Calculated properties

Crystal, Symmetry, Case, Theory, Remark, Bulk modulus [GPa], observed
GeSiO3, P2/c, -, DFT (r2SCAN), -, 47, -
Ga2Mg4N, I41/amd, -, PET-MAD-S 1.6 (machine-learned potential), -, 69, -
PdAg, Pmmn, -, rev-vdW-DF2, -, 136, -
HgK2Se2, C2/m, -, PET-OMat-S (machine-learned potential), -, 12, -
La3MgO, Pm-3m, -, DFT-PBEsol, -, 61, -
rock-salt gallium telluride, -, -, DFT-PBEsol, -, 59, GaTe (C2/m): bulk modulus 36.1 GPa (high-pressure diffraction)
Hg2Sn2SeTe3, I4/mmm, -, PET-OMAD-S (machine-learned potential), -, 49, -
NiCuAl, Imma, -, MACE-MPA-0 (machine-learned potential), -, 122, -
Ta2V3N5, P-6m2, -, SevenNet-l3i5 (machine-learned potential), -, 304, -
lithium orthoantimonate, I4/mmm, -, DFT-PBEsol, -, 93, -
AlCrF6, Fm-3m, -, MACE-MPA-0 (machine-learned potential), -, 111, -
Pb3Cd2Se2Te3, R3m, -, PET-OMat-S (machine-learned potential), -, 44, -
Ti2Se, P63/mmc, cell parameters taken from Hf2Se, DFT-PBEsol, -, 51, -
RhLuH6, R-3m, -, DFT (r2SCAN), -, 86, -
ScSeCl, Pmmn, cell parameters taken from ScSCl, optPBE-vdW, -, 43, -
SnCo2Mg2, P4/mbm, -, DFT-PBEsol, -, 96, -
Cd3Cr, Pm-3m, -, DFT (r2SCAN), not the ground state, 68, -
BaSiV2O8, P-3m1, -, DFT-PBEsol, -, 87, -
Mg3CdBe3S7, R3m, -, PET-OMAD-S (machine-learned potential), -, 67, -
FeMo4W5, P4/mmm, -, SevenNet-l3i5 (machine-learned potential), -, 263, -
SnZnCdSe4, I-4, -, PET-OMat-S (machine-learned potential), -, 28, -
Cu2Y2Te, P-6m2, -, PET-OMat-S (machine-learned potential), -, 68, -
magnesium boron nitride, P4/mmm, -, DFT-PBEsol, -, 121, -
MoLi2Se4, Fd-3m, -, vdW-DF-C09, -, 30, -
Ca3P2O8, Cmce, -, PET-OMat-S (machine-learned potential), -, 88, "Ca3P2O8 (R-3m): bulk modulus 100.2 GPa (powder, 300 K, synchrotron XRD in diamond-anvil cell to 40 GPa)"
β-O, R-3m, -, rev-vdW-DF2, -, 5, O2 (solid): bulk modulus 3.6 GPa (7 K)
Mn2GeCl6, C2/m, -, rVV10, -, 24, -
NaKRbSb, P-6m2, -, DFT (r2SCAN), -, 15, -
InBiCl6, R-3, -, PET-OMat-S+D3(BJ) (machine-learned potential), -, 28, -
SnFeRuZr, F-43m, -, SevenNet-0 (machine-learned potential), -, 154, -
Sn3Pd4La2Si, P-4m2, -, DFT-PBEsol, -, 109, -
Sn4MgS5, I4/m, -, SOGGA, doubtful: the cell is unstable against strain in DFT, 57, -